| Crystal | Symmetry | System | Functional | Remark | Result | experimental value |
|---|---|---|---|---|---|---|
| MoTaNb2C2 | P3m1 | - | r2SCAN+rVV10 | - | electronic density of states near the Fermi level (within about 0.2 eV) 0.344 states/eV per atom | - |
| AlB2-type CrB2 | P6/mmm | - | MACE-MPA-0 (machine-learned potential) | - | lowest Γ-point phonon frequency excluding acoustic modes (imaginary reported as negative) 372.6 cm-1 | - |
| Ga2O3 | R3m | - | LAK | - | E_f -2.1 eV atom⁻¹ | Ga2O3 (C2/m): formation enthalpy -1089 kJ/mol (298 K, Kubaschewski thermochemical tables) |
| RbCdCl3 | P63/mmc | +0.75% biaxial strain in the (10-10) plane | HSE06 | - | computed smallest valence-to-conduction band gap at the same k-point 4.887 eV; E(ε) − E(0) 0.328 meV per atom; average of the two in-plane principal stresses (tension taken as positive) 0.223 GPa | - |
| Y2Sc2CAs2 | I4/mmm | - | PBEsol | - | lowest Γ-point phonon frequency excluding acoustic modes (imaginary reported as negative) 103.2 cm-1; ρ_ph(300 K) in the ab plane 90.41 μΩ·cm; phonon-limited resistivity along the c axis at 300 K 111.7 μΩ·cm; electron-phonon coupling constant λ 0.712; electronic mean free path at T = 300 K 1.829 nm | - |
| Ga3InNAs3 | Pmm2 | - | r2SCAN | without LO-TO splitting | highest optical phonon frequency at Γ 421 cm-1 | - |
| hafnium(IV) telluride | P63mc | +2% equibiaxial strain in (0001) | LDA (VWN) | - | computed bandgap 0.0 eV | - |
| Be2PbS3 | P-3m1 | - | SCAN+rVV10 | - | electronic density of states near the Fermi level (within about 0.2 eV) 0.085 states/eV per atom | - |
| ZnIn2SnN4 | I-4 | +2.25% shear strain between [100] and [001] | PET-OMat-S+D3(BJ) (machine-learned potential) | - | E(ε) − E(0) 2.052 meV per atom; shear stress 1.984 GPa | - |
| Ti4CoCuAl4 | Amm2 | - | AM05 | - | electronic density of states near the Fermi level (within about 0.4 eV) 0.820 states/eV per atom | - |
| BaAl2AuZn | I4mm | - | PBEsol | without LO-TO splitting | highest optical phonon frequency at Γ 242 cm-1 | - |
| Sc4NS3 | Cmmm | keeping the Sc4BS3 lattice | TM | - | electronic density of states near the Fermi level (within about 0.2 eV) 0.399 states/eV per atom | - |